Computed values

| Crystal | Space group | System | measured | Method | Remark | Result |
|---|---|---|---|---|---|---|
| MgTiRhAl | F-43m, #216 | - | - | PET-OMAD-S+D3(BJ) (machine-learned potential) | - | E_f -0.6 eV per atom |
| InGaPSb | Pm, #6 | - | - | HSE | - | a-axis lattice constant 6.019 angstrom; unit cell dimension b 4.240 angstrom; unit-cell parameter c 8.505 angstrom; ρ_calc 5.160 g/cm3; mean distance to the closest neighbouring atom 2.518 angstrom; lattice angle β of the conventional cell 90.05 deg |
| Hf4TiS6Se4 | P3m1, #156 | - | - | HSE06+D3(BJ) | - | calculated electronic band gap 0.9 eV |
| SrAl2P2 | P63/mmc | - | - | optPBE-vdW | - | volume per atom 23 A^3/atom |
| double perovskite Cs2NaScBr6 | - | - | - | r²SCAN | - | volume per atom 34 A^3/atom |
| wurtzite ZnSe | P63mc | +1% uniaxial strain along [11-20], other dimensions held | unstrained ZnSe (wurtzite, P63mc): band gap 2.8 eV (300 K, direct) | HSE | - | calculated electronic band gap 2.4 eV |
| Ta3Mg | P4/mmm | - | - | HSE | - | ΘD (elastic) 283.4 K |
| GeS2 | Ibam | - | - | r²SCAN | doubtful: it relaxed to a cell whose proportions differ from the given one's by over 8% | ω_max(Γ) of the simulation cell 454.9 1/cm |
| Cs2TeI4Cl2 | I4/mmm, #139 | - | - | GGA-PBEsol | - | E_f -1.1 eV per atom |
| Ga5P3As2 | Imm2, #44 | in the unit cell of Al5P3As2 | unstrained GaAs0.4P0.6 (alloy, F-43m): band gap 2.1 eV (300 K) | M06-HF | - | calculated electronic band gap 5.9 eV |
| CaBr2 (calcium bromide) | Fm-3m, #225 | - | CaBr2 (Pnnm): volume 32.74 Å³/atom (diffraction) | PET-MAD-S 1.6 (machine-learned potential) | - | volume per atom 30 A^3/atom |
| YAlO3 (yttrium orthoaluminate) | Pmc21, #26 | - | YAlO3 (Pnma): bulk modulus 192 GPa | PET-OMat-S (machine-learned potential) | - | incompressibility 147 GPa |
| Sr2NiCuP2 | P-6m2, #187 | - | - | HISS | - | calculated electronic band gap 0.0 eV |
| In2AlGaP2Sb2 | Pm, #6 | - | - | r²SCAN | - | volume per atom 27 A^3/atom |
| KPbIrH6 | P3m1 | - | - | SCAN | - | calculated direct gap Eg,dir 2.550 eV |
| Hf2SnGeO8 | Cmmm, #65 | - | - | DFT-LDA | - | calculated electronic band gap 1.9 eV |
| ZrNi2Zn3 | P6/mmm | - | - | GGA-PBEsol | - | product of resistivity and electron mean free path in the ab plane 13.49 10⁻¹⁶ Ω m²; product of resistivity and electron mean free path along the c direction 7.949 10⁻¹⁶ Ω m²; Poisson's ratio νH in the Hill approximation 0.309; isotropic aggregate VP 5.432 km/s; isotropic aggregate VS 2.857 km/s; ΘD (elastic) 396.7 K |
| PbGe2Si2 | R3m, #160 | - | - | optB86b-vdW | doubtful: it includes the strain energy of another functional's geometry | E_f 0.3 eV per atom |
| AlGa2 | Fd-3m, #227 | - | - | r2SCAN+D3(BJ) | - | density of states within about 0.2 eV of the Fermi energy 0.365 states/eV per atom |
| Ru3As7P5 | P1, #1 | under uniaxial strain of +1% in the [010] direction | - | r²SCAN | - | calculated direct gap Eg,dir 1.222 eV |
| Rb2SF4Cl2 | I4/mmm | on the lattice of Cs2SF4Cl2 | - | HSE | - | calculated direct gap Eg,dir 3.204 eV |
| SrYAl4 | I-4m2, #119 | - | - | HISS | without LO-TO splitting | highest optical phonon frequency at Γ 399 1/cm |
| AgCuAl2O4 | P-6m2, #187 | -1% isotropic strain within the (0001) plane | - | PET-OMAD-S (machine-learned potential) | - | volume per atom 10 A^3/atom |
| Pt3CdO6 | Cmmm | - | - | r²SCAN | - | volume per atom 12 A^3/atom |
| TaTi2Mo9 | Immm, #71 | - | - | EAM (force field) | - | G_VRH 103.6 GPa; aggregate Young's modulus Y (VRH) 269.2 GPa; ω_max(Γ) of the simulation cell 290.1 1/cm; ΔE_mix vs. Fm-3m TaMo3 and Fm-3m TiMo3 -7.674 meV per atom; Poisson's ratio νH in the Hill approximation 0.299; isotropic aggregate VP 6.067 km/s |
| Ti3MoCu2 | P4/mmm, #123 | - | - | GGA-PBEsol | - | min. optical phonon freq. at Γ (imag. as negative) 98.06 1/cm |
| MgCu2S2Se | I-4m2, #119 | - | - | WC | - | E_f -0.5 eV per atom |
| VWS3Se | P3m1, #156 | - | - | DFT-LDA | - | volume per atom 17 A^3/atom |
| Mo2SeTe3 | Pm | +3% uniaxial strain along [100], other dimensions held | - | r2SCAN+D3(BJ) | - | density of states within about 0.2 eV of the Fermi energy 0.305 states/eV per atom; total energy per atom referenced to zero strain 10.51 meV per atom; uniaxial stress (tension positive) 4.257 GPa |
| Ba2In3Sn | Cm | - | - | r²SCAN | - | room-temperature resistivity 120 μΩ·cm |
| Hf2PdSi2 | Immm, #71 | - | - | r2SCAN+SOC | - | volume per atom 16 A^3/atom |
| CaSn2O5 | C2/c, #15 | - | - | r²SCAN | - | ε(0) 16 |